First-principles data

InTlRbCl₃ (C2/m, #12) / r2SCAN+rVV10 shifted to the HSE06 gap / refractive index at long wavelengths: 2.10 / electronic permittivity: 4.39 / refractive index at 589 nm: 2.30 / birefringence at long wavelengths: 0.091 / birefringence at 589 nm: 0.170 / onset of direct absorption at 1 per μm: 2.32 eV
Li₃NaCs₂Sb₂ (Pm, #6) / r2SCAN+rVV10 shifted to the HSE06 gap / refractive index at long wavelengths: 2.50 / electronic permittivity: 6.25 / refractive index at 589 nm: 3.13 / birefringence at long wavelengths: 0.061 / birefringence at 589 nm: 0.452 / onset of direct absorption at 1 per μm: 1.79 eV
ZnGe₂Cl₆ (C2/c, #15) / r2SCAN+rVV10 shifted to the HSE06 gap / refractive index at long wavelengths: 1.97 / electronic permittivity: 3.90 / refractive index at 589 nm: 2.04 / birefringence at long wavelengths: 0.052 / birefringence at 589 nm: 0.057 / Abbe number: 20
NaK₄Rb₃Cl₈ (R3̄m, #166) / r2SCAN+rVV10 shifted to the HSE06 gap / refractive index at long wavelengths: 1.55 / electronic permittivity: 2.40 / refractive index at 589 nm: 1.57 / birefringence at long wavelengths: 0.000 / birefringence at 589 nm: 0.000 / Abbe number: 50
PuAgCsCl₆ (P3̄1c, #163) / r2SCAN+rVV10 shifted to the HSE06 gap / refractive index at long wavelengths: 1.75 / electronic permittivity: 3.08 / refractive index at 589 nm: 1.87 / birefringence at long wavelengths: 0.086 / birefringence at 589 nm: 0.320 / onset of direct absorption at 1 per μm: 1.86 eV
UCaTlBr₆ (P3̄1c, #163) / r2SCAN+U shifted to the HSE06 gap / refractive index at long wavelengths: 1.84 / electronic permittivity: 3.37 / refractive index at 589 nm: 1.90 / birefringence at long wavelengths: 0.017 / birefringence at 589 nm: 0.019 / Abbe number: 16
gallium(III) selenide (Ga₂Se₃) (P6₁22, #178) / r2SCAN+rVV10 shifted to the HSE06 gap / refractive index at long wavelengths: 2.63 / electronic permittivity: 6.90 / refractive index at 589 nm: 2.85 / birefringence at long wavelengths: 0.167 / birefringence at 589 nm: 0.191 / onset of direct absorption at 1 per μm: 2.61 eV [lab value: Ga2Se3 (F-43m): refractive index = 2.7 (Wemple-DiDomenico fit to the index from reflectance below the gap); Ga2Se3 (phase not stated): electronic permittivity = 8.9]
NpCa₄N₅ (I4/m, #87) / r2SCAN shifted to the HSE06 gap with spin–orbit coupling / refractive index at long wavelengths: 2.49 / electronic permittivity: 6.19 / refractive index at 589 nm: 2.72 / birefringence at long wavelengths: 0.066 / birefringence at 589 nm: 0.017 / onset of direct absorption at 1 per μm: 2.35 eV
Sn₃SrTe₄ (Cmmm, #65) / r2SCAN+rVV10 shifted to the HSE06 gap / refractive index at long wavelengths: 4.70 / electronic permittivity: 22.1 / refractive index at 589 nm: 4.83 / birefringence at long wavelengths: 0.208 / birefringence at 589 nm: 0.978 / onset of direct absorption at 1 per μm: 0.68 eV
MgLi₄TeO₆ (C2, #5) / r2SCAN shifted to the HSE06 gap / refractive index at long wavelengths: 1.75 / electronic permittivity: 3.06 / refractive index at 589 nm: 1.77 / birefringence at long wavelengths: 0.011 / birefringence at 589 nm: 0.011 / Abbe number: 53
MnPbCl₄ (I4₁/amd, #141) / r2SCAN+U+rVV10 shifted to the HSE06 gap / refractive index at long wavelengths: 1.88 / electronic permittivity: 3.53 / refractive index at 589 nm: 1.93 / birefringence at long wavelengths: 0.018 / birefringence at 589 nm: 0.016 / Abbe number: 23
Be₄Na₁₀Si₄O₁₇ (P4̄3m, #215) / r2SCAN shifted to the HSE06 gap / refractive index at long wavelengths: 1.56 / electronic permittivity: 2.42 / refractive index at 589 nm: 1.57 / Abbe number: 69 / onset of direct absorption at 1 per μm: 6.95 eV / theoretical onset above band gap: 1.06 eV